DFT results

At the rigid-ion Morse (force field) level, post-perovskite MgGeO3 [Cmcm] shows a volume per atom of 9.4 Å³/atom. When MgGeO3 (C2/c) is measured, the volume is 10.88 Å³/atom (293 K, diffraction).